Computed values

Within r2SCAN+rVV10 shifted to the HSE06 gap, C12H28O4P2PtS4 in P-1 is found to have a refractive index at long wavelengths of 1.75, an electronic permittivity of 3.05, a refractive index at 589 nm of 1.78, a birefringence at long wavelengths of 0.172, a birefringence at 589 nm of 0.198 and a Abbe number of 31.

Ca2GeO4 in P21/c was studied in r2SCAN+SOC, where its valence spin splitting equals 0.00 meV, its valence spin splitting coefficient α equals 0.00 eV Å, its conduction spin splitting equals 0.00 meV and its conduction spin splitting coefficient α equals 0.00 eV Å.

Within r2SCAN+U+rVV10, PbSnVCl6 in P-31c is found to have a nearest neighbours (V–Cl) of 2.51 Å, a nearest neighbours (Sn–Cl) of 2.85 Å and a nearest neighbours (Pb–Cl) of 2.87 Å.

Y2Co2AlSn3 in Cm was studied in DFT (r2SCAN), where its permittivity at 633 nm (ε1) equals 6.3 and its permittivity at 633 nm (ε2) equals 22.

MgTiW(PO4)3 in Cc was studied in r2SCAN+U, where its mean Bader basin volume (Mg) equals 5.4 Å³, its mean Bader basin volume (Ti) equals 8.1 Å³, its mean Bader basin volume (W) equals 11.3 Å³, its mean Bader basin volume (P) equals 2.8 Å³ and its mean Bader basin volume (O) equals 15.8 Å³.

Within DFT (r2SCAN), SrNi2PH in Cmcm is found to have a volume of 13.3 Å³/atom.

LaPt2 in P6/mmm was studied in DFT (r2SCAN), where its volume equals 23.0 Å³/atom. Experimentally, LaPt2 (Fd-3m) has a volume of 19.63 Å³/atom (diffraction).

Within r2SCAN+rVV10, SrMg2Bi2 in P-3m1 is found to have a distance to the next valence band of 0.00 eV.

Ba2PtZn7 in P-4m2 was studied in DFT (r2SCAN), where its permittivity at 633 nm (ε1) equals -10 and its permittivity at 633 nm (ε2) equals 14.

Within DFT (r2SCAN), K2NbF6 in P42/mnm is found to have a distance to the next valence band of its spin of 0.00 eV.

CaPtCuGa2 in P4/nmm was studied in DFT (r2SCAN), where its density equals 7.97 g/cm³.

Within DFT (r2SCAN), Ir2InGa2 in P4/mbm is found to have a shear modulus of 53.3 GPa, a Young's modulus of 146 GPa, a Poisson ratio of 0.37, a density of 13.3 g/cm³, a hydrostatic bulk modulus of 180 GPa and a universal anisotropy index of 0.42.

Sr4NiRh3O12 in Im-3m was studied in r2SCAN+U, where its calculated band gap equals 0.00 eV.

Within DFT (r2SCAN), Sr6Au5Sn in Immm is found to have a reflectance (450 nm) of 24 %, a reflectance (550 nm) of 53 %, a reflectance (633 nm) of 66 % and a reflectance (650 nm) of 67 %.

Ag4CuCl7 in Cm was studied in hybrid DFT (HSE06), where its calculated gap of one spin equals 3.57 eV.

Rb2CuScBr6 in Fm-3m was studied in r2SCAN+rVV10, where its calculated least direct gap equals 2.07 eV.